Computed values

We ran HSE06+D3 on gold sulfide (AuS) (space group C2/m) (-2.25% biaxial strain in the (100) plane) and found that its calculated electronic band gap is 1.47 eV. When strontium iridium gallium silicide (Sr2Ir2GaSi) (space group P4mm) is calculated with DFT-LDA (remark: doubtful: it includes the strain energy of another functional's geometry), the E_f is -0.63 eV/atom. When AgAl3 (space group C2/c) is calculated with r2SCAN meta-GGA, the cell volume per atom is 16.4 A^3/atom. When PtRhB2 (space group I-4m2) (at 4.5 GPa) is calculated with HSE06 hybrid DFT, the cell volume per atom is 13.0 A^3/atom. We ran WC on CdInPSe (space group R3m) and found that its harmonic mean of the directional hole effective masses is 0.087 m_e. We ran r2SCAN+SOC on SrIn4 intermetallic (space group I4/mmm) (on the lattice of KIn4) and found that its average DOS within approximately ±0.2 eV of the Fermi level is 0.262 states/eV per atom. We ran SevenNet-l3i5 (machine-learned potential) on Fe8CoNi3 (space group C2/m) and found that its cell volume per atom is 11.7 A^3/atom. When BaCaZnIn intermetallic (space group F-43m) is calculated with r2SCAN meta-GGA, the E_f is -0.34 eV/atom. When tetragonal BaO2 (+0.75% uniaxial strain along [110]) is calculated with DFT-LDA, the cell volume per atom is 15.6 A^3/atom. In the lab, unstrained BaO2 (I4/mmm) shows a volume of 16.33 Å³/atom (diffraction). We ran SevenNet-0 (machine-learned potential) on NbAsS (space group Immm) (+1.5% uniaxial strain along [001]) and found that its cell volume per atom is 17.8 A^3/atom. We ran HSE12s on CdI2-type VTe2 (+6.75% shear strain between [1-100] and [11-20]) and found that its calculated electronic band gap is 0.00 eV. When BaAuPb3 (space group I4mm) is calculated with DFT (PBEsol), the bulk modulus is 47 GPa. We ran r2SCAN meta-GGA on Zr8AgAuIn2 intermetallic (space group C2/m) and found that its d_min(Zr–first shell) is 3.067 Å and its longest Zr–neighbour distance in the first coordination sphere is 3.191 Å. When rhombohedral S (at 0.5 GPa) is calculated with r2SCAN+D3(BJ), the lowest q = 0 optical phonon frequency ν_opt (minus sign if imaginary) is 98.71 1/cm. We ran r2SCAN meta-GGA on TiInSn intermetallic (space group Cmcm) and found that its E_f is -0.18 eV/atom. We ran MACE-MPA-0 (machine-learned potential) on InPdCu2Sn8 intermetallic (space group I4/mmm) and found that its G_Hill is 7.93 GPa, its Young's modulus E in the Hill approximation is 22.77 GPa, its c11 is 76.50 GPa, its c12 is 51.38 GPa, its c13 is 47.23 GPa and its c33 is 79.51 GPa. When Ga2Al4P3As3 (space group Pmm2) is calculated with DFT (PBEsol) (remark: without LO-TO splitting), the highest optical phonon frequency at Γ is 447 1/cm. When vanadium indium oxide (VInO3) (space group R-3) is calculated with HSE06 hybrid DFT, the E_f is -2.16 eV/atom. We ran r2SCAN meta-GGA on titanium tantalum aluminum carbide (Ti3Ta3Al2C4) (space group P-3m1) and found that its cell parameter a is 3.082 Å, its length of lattice vector c is 18.90 Å, its density is 8.422 g cm⁻³ and its average nearest-neighbor distance ⟨dNN⟩ is 2.264 Å. When MoPt2 intermetallic (space group Immm) (-1% uniaxial strain along [010]) is calculated with r2SCAN+SOC, the cell volume per atom is 15.0 A^3/atom. Measurements on unstrained MoPt2 (Immm) find a volume of 14.77 Å³/atom (diffraction). We ran DFT (PBEsol) on tungsten manganese oxide (WMnO4) (space group Cmmm) and found that its average DOS within approximately ±0.4 eV of the Fermi level is 0.416 states/eV per atom, its maximum phonon frequency at Γ (simulation cell) is 736.9 1/cm and its largest local spin magnetic moment μ_spin is 3.480 μ_B. In experiments on WMnO4 (P2/c), the ordered moment is 4.6 μB (for Mn, at a low temperature, by neutron powder diffraction, on a polycrystal). When TiTa2Mo intermetallic (space group F-43m) (on the lattice of TiV2Mo) is calculated with rSCAN, the average DOS within approximately ±0.2 eV of the Fermi level is 1.162 states/eV per atom and the average band velocity magnitude at EF is 5.604 10⁵ m/s. When Hf8Ir2AgAu intermetallic (space group I4/mmm) is calculated with DFT (PBEsol), the longitudinal sound velocity vl (polycrystalline) is 3.900 km/s, the transverse elastic wave velocity in the polycrystal is 1.984 km/s and the Debye temperature (elastic) is 247.4 K. When SnGeP2 (space group I-42d) is calculated with r2SCAN-L, the E_f is 0.17 eV/atom.